| formula | space group | case | method | computed band-gap energy [eV] | observed |
|---|---|---|---|---|---|
| GaAlO3 | Cm | at 3 GPa | PBE0@PBE | 5.94 | GaAlO3 (alloy, R-3c): band gap 6.45 eV (film, XPS energy-loss onset) |
| fluorite-type silicon(IV) oxide | - | - | HSE06@PBE | 3.30 | SiO2 (quartz, P3121): band gap 9.0 eV (approximate) |
| S<sub>3</sub>Se<sub>3</sub>Sn<sub>2</sub>Ti | - | nanosheet, uniaxially strained by -1% along a shortest lattice vector | HSE06 | 0.81 | - |
| Si2CGe | Pmn21 | -1.5% biaxial strain in the (001) plane | PBE | 0.00 | - |
| Ge<sub>3</sub>Nb<sub>4</sub>Si<sub>5</sub>Ti<sub>4</sub> | Pm, #6 | uniaxial [100] strain of -1.5% | revTPSS | 0.00 | - |
| Cd<sub>2</sub>S<sub>4</sub>SeZn<sub>3</sub> | R3m, #160 | fixed Mg<sub>2</sub>Zn<sub>3</sub>S<sub>4</sub>Se cell | PBEsol | 1.39 | - |
| aluminium nitride | Fm-3m, #225 | +1% biaxial strain parallel to (111) | PBE | 4.36 | AlN (phase not stated): band gap 6.0 eV (gate dielectric) |
| Ga<sub>4</sub>N<sub>3</sub>P | P3m1, #156 | -4.5% biaxial strain in (10-10), no Poisson relaxation | PBE | 0.00 | - |
| Pb2Sn4Se3Te3 | P2/m | -1.2% biaxial strain in the (001) plane | PBEsol | 0.00 | - |
| CdInSn<sub>2</sub> | Fm-3m, #225 | - | PBE | 0.00 | - |
| NbS<sub>4</sub>W | Cm, #8 | - | rev-vdW-DF2 | 0.00 | - |
| NbVW<sub>2</sub> | P2/m, #10 | P2/m chemical order, 50% hetero-pairs | r2SCAN | 0.00 | - |
| Zn2SSe | P-4m2 | - | PBE+D3(BJ) | 1.65 | - |
| BGa<sub>2</sub>N<sub>4</sub>Sc | Pm, #6 | - | BLYP | 2.34 | - |
| BaCl<sub>2</sub>O<sub>2</sub>Zr | P4mm, #99 | at 4 GPa | PBEsol | 1.90 | - |
| AgAs<sub>2</sub>BaFe | F222, #22 | - | PBE | 0.00 | - |
| Al<sub>2</sub>C<sub>2</sub>Cr<sub>3</sub>Ti | P3m1, #156 | uniaxial [11-20] strain of +2.4% | LDA | 0.00 | - |
| CaS<sub>2</sub>SeZn<sub>2</sub> | P3m1, #156 | - | HSE06@PBE | 2.64 | - |
| AsGa<sub>3</sub>P<sub>2</sub> | P3m1, #156 | +5.4% shear deformation between [1-100] and [0001] | GLLB-SC | 1.60 | - |
| O<sub>4</sub>SiSn | Cmmm, #65 | - | GW (G0W0 from PBE) | 4.32 | - |
| Al<sub>2</sub>CuPd | P-3m1, #164 | - | PBE | 0.00 | - |
| As<sub>3</sub>Ga<sub>2</sub>PSb<sub>2</sub> | Cm, #8 | - | PBE+D3 | 0.00 | - |
| MgCuZnO3 | P3m1 | on the lattice of MgCdZnO3 | HSE03 | 0.00 | - |
| GeSi2N4 | Cc | -1% biaxial strain in the (001) plane | GFN1-xTB (tight binding) | 3.69 | - |
| Ba<sub>2</sub>HfO<sub>4</sub> | I4/mmm, #139 | at 4 GPa | TASK | 4.82 | - |
| Ga3Al3Sb3Bi2As | Cm | at 1.5 GPa | HSE06 | 0.85 | - |
| AgHf<sub>2</sub>IrSn<sub>2</sub> | R3m, #160 | uniaxial [1-100] strain of +0.8% | PBE | 0.76 | - |
| GeSiO4 | P-421m | - | revTPSS | 3.07 | - |
| CdPbSe<sub>2</sub> | P3m1, #156 | - | HSE06 | 1.48 | - |
| CO<sub>8</sub>Si<sub>2</sub>Sn | P3m1, #156 | at 6 GPa | r2SCAN | 3.79 | - |
| LuYO3 | P3m1 | - | HSE06 | 5.79 | - |
| N<sub>8</sub>Si<sub>5</sub>Zr | Pm, #6 | - | HSE06@PBE | 4.10 | - |